Computed values

Formula, Symmetry, Case, Theory, Remark, Highest zone-center phonon [cm⁻¹], experiment
In2PCl, No. 166, -, PET-OMAD-S (machine-learned potential), without LO-TO splitting, 240, -
C15 HfZn2, -, -, r2SCAN meta-GGA, without LO-TO splitting, 279, -
ordered Ba0.5Sr0.5Ti0.5Zr0.5O3, No. 216, -, DFT (PBEsol), without LO-TO splitting, 805, -
TiSiC2, P3m1, -, PET-MAD-S 1.6 (machine-learned potential), without LO-TO splitting, 870, -
Ba2PbBi2, No. 36, -, PET-OMat-S (machine-learned potential), without LO-TO splitting, 99, -
La2Au4AgPb, No. 166, -, MACE-MPA-0 (machine-learned potential), without LO-TO splitting, 104, -
ordered Sn0.25Ge0.125Si0.625, No. 8, -, MACE-MPA-0 (machine-learned potential), without LO-TO splitting, 391, -
ordered Ga0.75Al0.25As, No. 38, -, DFT (PBEsol), without LO-TO splitting, 361, -
cubic diamond (C), -, +1% biaxial strain in the (001) plane, r2SCAN meta-GGA, without LO-TO splitting, 1307, "unstrained C (diamond, Fd-3m): highest zone-centre phonon 1332.3 cm⁻¹ (triply degenerate, only first-order mode, Raman)"
Li2MnCoP2, P-4m2, +1% biaxial strain in the (001) plane, DFT (PBE), without LO-TO splitting, 406, -
GaS, No. 166, +2.4% biaxial strain in the (0001) plane, PBE+D3(BJ), without LO-TO splitting, 351, "GaS (3R rhombohedral R-3m): highest zone-centre phonon 362 cm⁻¹ (film, Raman)"
IrCu, P4/mmm, -, PW91, without LO-TO splitting, 247, -
GeSnN2, R-3m, -, DFT (PBE), without LO-TO splitting, 440, -
LiPTeO6, No. 74, -, MACE-MPA-0 (machine-learned potential), without LO-TO splitting, 914, -
LiLaPbP2, No. 47, -, DFT (PBEsol), without LO-TO splitting, 374, -
TiNbMo2O10, P4mm, -, PET-OMat-S (machine-learned potential), without LO-TO splitting, 826, -